* In₂Sb₂SeTe₅ (space group Cm, no. 8): r²SCAN (remark: doubtful) density of states within about 0.2 eV of the Fermi level 0.121 states/eV per atom
* Ba2SnGeTe4, sheet: GGA-PBE mean electron effective mass 0.31 m_e
* TiHfSe₂Te₂, two-dimensional (2D) nanosheet, keeping the HfZrSe₂Te₂ lattice: GGA-PBE work function 4.94 eV
* GaInSc₂Se₆ (space group P3̄m1, no. 164): DFT-LDA calculated band gap 0.00 eV
* Ge₂NPO (space group Cc, no. 9): HSE06@PBE calculated smallest direct gap 3.436 eV
* HfZrNb2N4 (space group Pmm2), +2% biaxial strain in the (001) plane: r²SCAN volume 11.5 Å³/atom
* zinc-blende BP (space group F-43m): GGA-PBEsol lattice constant a 4.521 Å, density 3.003 g/cm³, mean distance to the nearest neighbour 1.958 Å, shortest distance from B to its first shell of neighbours 1.958 Å, longest distance from B to its first shell of neighbours 1.958 Å; vs observed: a = 4.538 Å (zinc blende, single crystal, 100 K, single-crystal XRD), density = 2.97 g/cm³ (cubic)
* zinc aluminate (ZnAl₂O₄) (space group Pnma, no. 62): MACE-MPA-0 (machine-learned potential) lowest optical phonon at the zone centre (negative if imaginary) -81.71 cm⁻¹
* hexagonal Rb3Sb (space group P63/mmc), -4.5% uniaxial strain along [1-100]: MACE-MPA-0 (machine-learned potential) lowest optical phonon at the zone centre (negative if imaginary) 28.14 cm⁻¹
* ordered GaP₀.₅As₀.₅ (space group P3m1, no. 156): r2SCAN+D4 lowest optical phonon at the zone centre (negative if imaginary) 55.17 cm⁻¹
* NbTa₂K₃O₉ (space group P4/mmm, no. 123), sheared by +4.5% between the [100] and [001] axes: GGA-PBE mean electron effective mass 0.39 m_e
* zinc-blende GaN (space group F-43m), -2.4% biaxial strain in the (001) plane: DFT-LDA calculated band gap 2.08 eV; vs observed: unstrained GaN (zincblende, F-43m): band gap = 3.23 eV (298 K)
* WTa3Se2Te6 (space group P3m1): rev-vdW-DF2 formation energy -0.32 eV/atom
* HgSnS₂ (space group R3m, no. 160), keeping the PbHgS₂ lattice: rev-vdW-DF2 hole mass (harmonic mean over directions) 0.841 m_e
* lanthanum orthoferrite (LaFeO₃) (space group Pnma, no. 62), under biaxial strain of +2.25% in the (010) plane: GGA-PBEsol longest distance from Fe to its first shell of neighbours 1.980 Å, strain normal to the (010) plane -1.655 %
* ZnMnS₂ (space group Cm, no. 8), (001)-plane biaxial strain: +1%, cell clamped out of plane: RPBE largest spin moment on one atom 4.067 μB